DFT results

Formula & Symmetry & Case & measured & Functional & Result \\
\hline
Sr$_{2}$CuFeO$_{3}$S & No. 129 & - & a = 3.902, c = 15.644 Å (300 K, synchrotron powder X-ray diffraction) & DFT-r2SCAN & lattice constant a 3.900 Å; lattice constant c 15.61 Å \\
CaYCuTe$_{3}$ & No. 11 & - & - & DFT-HSE06 & lattice constant a 8.599 Å; lattice constant b 4.248 Å; lattice constant c 9.950 Å; density 5.386 g/cm³; mean distance to the nearest neighbour 2.892 Å; β of the conventional cell 102.6 ° \\
ordered Sn$_{0.3}$Ge$_{0.1}$Si$_{0.6}$ & No. 160 & Bi dopant on a Sn site (site 2 of 3), 1 out of 12 & - & DFT-r2SCAN & lattice constant a 4.126 Å; lattice constant c 50.33 Å; mean distance from the doped site to its 4 nearest neighbours 2.681 Å; change in volume per atom 0.840 % \\
Zr2Pd4ZnAl & P-3m1 & Fe substituting for Pd (next to 4 Pd, 3 Zn and 4 Zr), 1 in 16 & - & DFT-r2SCAN & lattice constant a 4.261 Å; lattice constant c 8.577 Å; mean distance from the doped site to its 11 nearest neighbours 2.702 Å; change in volume per atom -0.897 % \\
rutile VO$_{2}$ & - & Pb dopant on a vanadium site, 1 out of 8 & - & DFT-r2SCAN & lattice constant a 4.557 Å; lattice constant c 2.960 Å; mean distance from the doped site to its 6 nearest neighbours 2.153 Å; change in volume per atom 5.351 % \\
Sb$_{2}$Se$_{2}$Te & No. 166 & P dopant on a Se site, 1 out of 14 & - & r²SCAN+D3(BJ) & lattice constant a 4.092 Å; lattice constant c 29.40 Å; mean distance from the doped site to its 3 nearest neighbours 2.635 Å; change in volume per atom -1.373 % \\
Ti$_{2}$MoCo & No. 123 & Mn dopant on a Co site, 1 out of 8 & - & DFT-r2SCAN & lattice constant a 4.344 Å; lattice constant c 3.081 Å; mean distance from the doped site to its 8 nearest neighbours 2.721 Å; change in volume per atom 0.905 % \\
KB6 & Pm-3m & Cl substituting for B, 1 in 24 & - & DFT-r2SCAN & lattice constant a 4.283 Å; mean distance from the doped site to its 5 nearest neighbours 2.298 Å; change in volume per atom 5.083 % \\
Hf$_{2}$Pt$_{2}$S$_{3}$Se$_{5}$ & No. 156 & - & - & r²SCAN+D3(BJ) & lattice constant a 3.673 Å; lattice constant c 23.04 Å \\
AgC4N3 & Ima2 & Ge substituting for N (site 1 of 2), 1 in 12 & - & r²SCAN+D3(BJ) & lattice constant a 8.583 Å; lattice constant c 5.864 Å; mean distance from the doped site to its nearest neighbour 1.744 Å; change in volume per atom 3.111 % \\
Ta$_{2}$Ni$_{3}$Zn & No. 194 & vanadium dopant on a Ta site, 1 out of 12 & - & DFT-r2SCAN & lattice constant a 4.833 Å; lattice constant c 7.713 Å; mean distance from the doped site to its 16 nearest neighbours 2.820 Å; change in volume per atom -0.309 % \\
Sc3In2Al2N7 & R-3m & Zn substituting for In, 25% Zn & - & DFT-r2SCAN & lattice constant a 3.117 Å; lattice constant c 53.45 Å; mean distance from the doped site to its 6 nearest neighbours 2.215 Å; change in volume per atom -1.595 % \\